When MgCd2SeSTe in #8 (+1% equibiaxial strain in (001)) is calculated with PET-OMat-S+D3(BJ) (machine-learned potential), the average volume per atom is 28.7 Å^3/atom.
We ran MACE-MPA-0 (machine-learned potential) on CuAgGe2N2O2 in Pm and found that its average volume per atom is 14.8 Å^3/atom.
When Pb3MgSe4 in R-3m is calculated with DFT-PBEsol, the average volume per atom is 26.4 Å^3/atom.
When Mg6TiO8 in #225 (+1.5% strain applied along the [001] axis) is calculated with rigid-ion Morse (force field), the average volume per atom is 10.4 Å^3/atom.
We ran vdW-DF on PbBrI in #12 and found that its average volume per atom is 41.5 Å^3/atom.
We ran DFT (LDA) on B33 NiTi in #63 (-1.5% equibiaxial strain in (001)) and found that its average volume per atom is 12.7 Å^3/atom. Measurements on unstrained NiTi (P21/m) find a volume of 13.73 Å³/atom (diffraction).
When Sn7S2SeTe4 in #160 is calculated with DFT (LDA), the average volume per atom is 27.5 Å^3/atom.
We ran MACE-MPA-0 (machine-learned potential) on W4GaGe in #123 and found that its average volume per atom is 15.4 Å^3/atom.
When YHfZr2 in P4/mmm is calculated with DFT-PBEsol, the average volume per atom is 23.6 Å^3/atom.
We ran DFT-r2SCAN on HgZn3S2Se2 in Pm (+2% uniaxial strain along [100]) and found that its average volume per atom is 22.9 Å^3/atom.
When BaNi2Ga2 in C2/m is calculated with optB86b-vdW, the average volume per atom is 20.1 Å^3/atom.
When SnPbTe2 in #166 is calculated with PET-OMat-S (machine-learned potential), the average volume per atom is 34.2 Å^3/atom.
When SnSi7C2Ge6 in #44 is calculated with DFT-HSE06, the average volume per atom is 19.0 Å^3/atom.
When NbCoNiSi2 in I-4m2 is calculated with DFT-PBEsol, the average volume per atom is 12.6 Å^3/atom.
We ran DFT-HSE06 on Ca3SeSiC2 in Cmmm and found that its average volume per atom is 25.3 Å^3/atom.
We ran SevenNet-0 (machine-learned potential) on IrZn2 in #225 and found that its average volume per atom is 17.8 Å^3/atom.
We ran r2SCAN+rVV10 on NiPt2B3 in #12 and found that its average volume per atom is 10.5 Å^3/atom.
We ran vdW-DF-cx on CoNiCuSn2 in #156 and found that its average volume per atom is 15.8 Å^3/atom.
We ran MACE-MPA-0 (machine-learned potential) on Sb3AsNb4O16 in #1 and found that its average volume per atom is 14.5 Å^3/atom.
When BeCdSe2 in #8 (-2.25% equibiaxial strain in (010)) is calculated with mBEEF, the average volume per atom is 21.8 Å^3/atom.
When KAgZrF6 in #149 (under an applied pressure of 10 GPa) is calculated with HSE12+SOC, the average volume per atom is 14.6 Å^3/atom.
We ran SevenNet-l3i5 (machine-learned potential) on Cs2OsO2F4 in #12 (+2.4% strain applied along the [001] axis) and found that its average volume per atom is 20.3 Å^3/atom.
We ran PET-OMat-S (machine-learned potential) on La2ScZn in P4mm and found that its average volume per atom is 27.7 Å^3/atom.
We ran DFT (LDA) on NiZnTe in #129 and found that its average volume per atom is 16.3 Å^3/atom.
We ran PET-OMAD-S (machine-learned potential) on TaNb2N3 in #8 and found that its average volume per atom is 10.7 Å^3/atom.
When LiCo2Si in #225 is calculated with DFT-r2SCAN, the average volume per atom is 9.9 Å^3/atom.
When scheelite-type LuVO4 (under an applied pressure of 20 GPa) is calculated with DFT-PBEsol, the average volume per atom is 10.1 Å^3/atom. In the lab, LuVO4 (I41/amd) at ambient pressure shows a volume of 12.80 Å³/atom (298 K, diffraction).
We ran DFT (LDA) on MgPdInSn in #156 and found that its average volume per atom is 22.1 Å^3/atom.
When NiRh3Si8 in #221 is calculated with PET-OMAD-S (machine-learned potential), the average volume per atom is 14.4 Å^3/atom.
We ran DFT-r2SCAN on Mo2RhCo in #47 (+3.6% strain applied along the [001] axis) and found that its average volume per atom is 13.9 Å^3/atom.
We ran Stillinger-Weber (force field) on Hg4ZnSe2Te3 in #160 (-1% equibiaxial strain in (11-20)) and found that its average volume per atom is 29.8 Å^3/atom.
When Li2PdIn in #216 is calculated with DFT-PBEsol, the average volume per atom is 15.7 Å^3/atom.